{"compound": "Na2TaAsO6", "space_group": "R-3", "method": "MACE-MPA-0 (machine-learned potential)", "volume per atom [Å3/atom]": 11.1}
{"compound": "Hf₂Zr₂C₃N", "space_group": "R-3m", "system": "(0001) in-plane biaxial strain of -1%", "method": "DFT (PBEsol)", "volume per atom [Å3/atom]": 12.1}
{"compound": "LaYSc₂O₆", "space_group": "P-6m2", "method": "PET-OMAD-S (machine-learned potential)", "volume per atom [Å3/atom]": 14.2}
{"compound": "Ti9MnO20", "space_group": "C2/m", "method": "PBE+U", "volume per atom [Å3/atom]": 10.6}
{"compound": "C14 HfAl₂", "system": "(0001) in-plane biaxial strain of +0.8%", "method": "PET-MAD-S 1.6 (machine-learned potential)", "volume per atom [Å3/atom]": 17.2}
{"compound": "B2 potassium iodide", "method": "PET-MAD-S 1.6 (machine-learned potential)", "volume per atom [Å3/atom]": 39.3, "expt.": "KI (Fm-3m): volume 44.09 Å³/atom (diffraction)"}
{"compound": "niobium pentoxide", "space_group": "P2/m", "method": "r2SCAN+rVV10", "volume per atom [Å3/atom]": 13.7, "expt.": "Nb2O5 (C2/c): volume 11.91 Å³/atom (diffraction)"}
{"compound": "Sn₄Ge₃Si₃", "space_group": "Imm2", "system": "uniaxially strained by +1.5% along [001]", "method": "PET-OMAD-S (machine-learned potential)", "volume per atom [Å3/atom]": 26.4}
{"compound": "PbZnSSe", "space_group": "P4/mmm", "method": "PET-OMat-S (machine-learned potential)", "volume per atom [Å3/atom]": 23.8}
{"compound": "wilkmanite (Ni3Se4)", "space_group": "C2/m", "system": "+4.5% biaxial strain in the (010) plane", "method": "DFT (PBE)", "volume per atom [Å3/atom]": 17.7, "expt.": "unstrained Ni3Se4 (C2/m): volume 16.79 Å³/atom (diffraction)"}
{"compound": "K₂NiO₂", "space_group": "I4/mmm", "system": "(001) in-plane biaxial strain of -1%", "method": "PET-OMat-S (machine-learned potential)", "volume per atom [Å3/atom]": 20.3, "expt.": "unstrained K2NiO2 (I4/mmm): volume 20.06 Å³/atom (diffraction)"}
{"compound": "BaSrTiZrO6", "space_group": "F-43m", "method": "DFT (PBEsol)", "volume per atom [Å3/atom]": 13.2}
{"compound": "RbPb₂PBr₂", "space_group": "P-6m2", "system": "(0001) in-plane biaxial strain of +1%", "method": "PET-MAD-S 1.6 (machine-learned potential)", "volume per atom [Å3/atom]": 32.7}
{"compound": "AlW₂Mo₃", "space_group": "Pm", "system": "(100) in-plane biaxial strain of -1%", "method": "PET-MAD-S 1.6 (machine-learned potential)", "volume per atom [Å3/atom]": 15.5}
{"compound": "MnFe₄Co₃", "space_group": "Pm", "system": "uniaxially strained by -1% along [001]", "method": "DFT (PBEsol)", "volume per atom [Å3/atom]": 11.0}
{"compound": "VCuO2", "space_group": "P63/mmc", "system": "at 3 GPa", "method": "DFT (PBE)", "volume per atom [Å3/atom]": 11.0}
{"compound": "RuCoNiAl₆", "space_group": "P3m1", "method": "DFT (PBE)", "volume per atom [Å3/atom]": 15.8}
{"compound": "Pb8Se7Te", "space_group": "C2/m", "system": "-2% biaxial strain in the (100) plane", "method": "GFN1-xTB (tight binding)", "volume per atom [Å3/atom]": 26.1}
{"compound": "Hf2WMo3N6", "space_group": "P3m1", "method": "r2SCAN meta-GGA", "volume per atom [Å3/atom]": 10.6}
{"compound": "In₂BAlN₄", "space_group": "I-4", "system": "(001) in-plane biaxial strain of -2%", "method": "PBE+D4", "volume per atom [Å3/atom]": 11.0}
{"compound": "Pb₃ZnS₄", "space_group": "R-3m", "system": "external pressure of 4 GPa", "method": "DFT (PBEsol)", "volume per atom [Å3/atom]": 21.8}
{"compound": "MgZnGe₂O₆", "space_group": "Cm", "method": "rigid-ion Morse (force field)", "volume per atom [Å3/atom]": 10.9}
{"compound": "Ca₂BiNbO₆", "space_group": "Amm2", "method": "r2SCAN+rVV10", "volume per atom [Å3/atom]": 20.6}
{"compound": "MgMnBi", "space_group": "F-43m", "method": "DFT (PBEsol)", "volume per atom [Å3/atom]": 22.7}
{"compound": "TiIrO₄", "space_group": "Cmmm", "system": "uniaxially strained by -1% along [001]", "method": "MACE-MPA-0 (machine-learned potential)", "volume per atom [Å3/atom]": 11.1}
{"compound": "Fe2PtPd", "space_group": "P4/mmm", "system": "-2% biaxial strain in the (100) plane", "method": "DFT (PBEsol)", "volume per atom [Å3/atom]": 13.0}
{"compound": "YIn₅N₆", "space_group": "C2/m", "method": "DFT (PBE)", "volume per atom [Å3/atom]": 13.3}
{"compound": "Pb₂SrTi₃O₉", "space_group": "Amm2", "method": "r2SCAN meta-GGA", "volume per atom [Å3/atom]": 12.4}
{"compound": "Cu₃ZnO₄", "space_group": "Pmm2", "method": "vdW-DF-cx", "volume per atom [Å3/atom]": 10.7}
{"compound": "PtSb", "space_group": "P6₃/mmc", "system": "external pressure of 7.5 GPa", "method": "DFT-LDA", "volume per atom [Å3/atom]": 19.3, "expt.": "PtSb (P63/mmc) at ambient pressure: volume 20.10 Å³/atom (diffraction)"}
{"compound": "GeSi₇", "space_group": "I-42m", "system": "(001) in-plane biaxial strain of -1%", "method": "SevenNet-0 (machine-learned potential)", "volume per atom [Å3/atom]": 20.5}
{"compound": "LaSc₂F₉", "space_group": "Cmmm", "method": "DFT (PBEsol)", "volume per atom [Å3/atom]": 19.2}